First-principles data

Co2Ge [Pnma, no. 62], -1% (010) biaxial strain
functional: PET-OMat-S (machine-learned potential)
cell volume per atom: 11.5 Å³/atom

ordered PbHf0.5Zr0.5O3 [Fm-3m, no. 225]
functional: SCAN
average electron effective mass: 0.28 m_e

Cs3Cd2CoF9 [Amm2, no. 38]
functional: PBE+U
largest on-site spin moment: 2.800 μB

SrSnBi2 [I4/mmm, no. 139], -1.6% uniaxial strain parallel to [110]
functional: PET-OMAD-S (machine-learned potential)
cell volume per atom: 29.9 Å³/atom

In2BP2Sb [I4mm, no. 107]
functional: DFT-PBE
density of states within about 0.2 eV of the Fermi energy: 0.576 states/eV per atom

Suzuki phase Na6MnCl8, +3% [110] uniaxial strain, lateral dimensions fixed
functional: DFT-PBEsol
remark: doubtful
reciprocal of the direction-averaged inverse hole effective mass: 3.479 m_e

TiNbCu2 [P4mm], on the lattice of TiMoCu2
functional: optB88-vdW
calculated energy band gap: 0.00 eV

ordered Sn0.5Ge0.5 [F222, no. 22], -1.2% (100) biaxial strain
functional: DFT-PBEsol
a-axis lattice constant: 3.069 Å
b-axis lattice constant: 7.526 Å
c-axis lattice parameter: 23.24 Å
mass density: 7.102 g/cm³
⟨d_NN⟩: 2.750 Å
shortest center-to-vertex distance in the Sn coordination polyhedron: 2.805 Å

CuPt-ordered Ga0.5Al0.5As, -0.75% uniaxial strain parallel to [0001]
functional: DFT-PBE
cell volume per atom: 23.7 Å³/atom

CsCl-type FeAl, -1% uniaxial strain parallel to [001]
functional: DFT-PBEsol
lowest zone-center optical phonon frequency (negative if imaginary): 360.0 cm⁻¹

Zr3TaTe8 [P2/m]
functional: r²SCAN+D3(BJ)
formation energy from the elements: -0.88 eV per atom

In3GaN3As [P3m1, no. 156]
functional: DFT-PBE
cell volume per atom: 17.7 Å³/atom

Sn2S3Se [Pm], +3% biaxial strain in the (100) plane
functional: PBE+D3(BJ)
cell volume per atom: 23.8 Å³/atom

fluorite-type CoSi2
functional: DFT (LDA)
lowest zone-center optical phonon frequency (negative if imaginary): 349.2 cm⁻¹

CrSb2 [Pnnm, no. 58]
functional: vdW-DF-C09
remark: not the ground state
cell volume per atom: 21.9 Å³/atom
observed: volume 22.59 Å³/atom (diffraction)

CrAlO2Cl2 [Pmm2]
functional: LDA (VWN)
largest on-site spin moment: 2.571 μB

GeSb2Se4 [I-4m2, no. 119]
functional: PET-MAD-S 1.6 (machine-learned potential)
formation energy from the elements: -0.12 eV per atom

Cs [Im-3m], -3% biaxial strain in the (111) plane
functional: DFT-r2SCAN
density of states within about 0.2 eV of the Fermi energy: 1.188 states/eV per atom
mean carrier speed at the Fermi energy: 5.689 10⁵ m/s

ordered Cd0.5Hg0.5S [P-4m2, no. 115]
functional: DFT-PBE
remark: without LO-TO splitting
highest-frequency Γ mode without LO–TO splitting: 263 cm⁻¹

α-LiFeO2-type LiInO2
functional: HSE06@PBE
calculated energy band gap: 3.29 eV
observed: optical gap 4.0 eV (from a Tauc plot, at an unstated temperature, by diffuse reflectance, on a powder)

ordered Zr0.5Hf0.5O2 [P-4m2, no. 115], +1% (001) biaxial strain
functional: DFT-PBE
cell volume per atom: 11.6 Å³/atom

Al2O3 [Pnnm, no. 58]
functional: DFT-r2SCAN
average electron effective mass: 0.44 m_e

ordered Ge0.75Si0.25 [P-4m2, no. 115]
functional: DFT (LDA)
remark: doubtful: the gap is so narrow that the bands may be crossed or inverted
calculated direct gap E_g,dir: 0.227 eV

NaCl-type CsCl
functional: GW (G0W0 from LDA)
calculated direct gap E_g,dir: 7.517 eV
observed: CsCl (Pm-3m): band gap 8.3 eV

CaH2O2, sheet, under an in-plane biaxial strain of +3%
functional: PET-OMat-S (machine-learned potential)
strain energy: 7.424 meV atom⁻¹
mean normal membrane stress (tension positive): 1.665 N/m

Sc3C2Br [P-3m1, no. 164], fixed Sc3C2Cl cell
functional: DFT-HSE06
calculated energy band gap: 1.21 eV

KLaTiO4 [P4/nmm]
functional: TASK
calculated energy band gap: 3.28 eV
observed: band gap 4.09 eV (powder)

Ag3IBr2 [P-3m1, no. 164]
functional: MACE-MPA-0 (machine-learned potential)
elastic stiffness c44: 8.59 GPa

CdHgAsCl [R3m, no. 160], P = 1 GPa
functional: rSCAN
density of states within about 0.2 eV of the Fermi energy: 0.126 states/eV per atom

TiSiC2 [R3m, no. 160], -1.6% uniaxial strain parallel to [0001]
functional: PET-OMAD-S (machine-learned potential)
remark: without LO-TO splitting
highest-frequency Γ mode without LO–TO splitting: 757 cm⁻¹

HfZrCSe [R3m, no. 160], +2.4% (0001) biaxial strain
functional: DFT-PBEsol
remark: doubtful: the smearing may have much effect on the result
N(E_F): 0.224 states/eV per atom

ordered TiSnS2.5Se1.5 [Pm, no. 6], -1.6% uniaxial strain parallel to [100]
functional: r²SCAN+D3(BJ)
maximum first-shell Sn–neighbour separation r_max: 2.656 Å
mean transverse normal strain: 0.524 %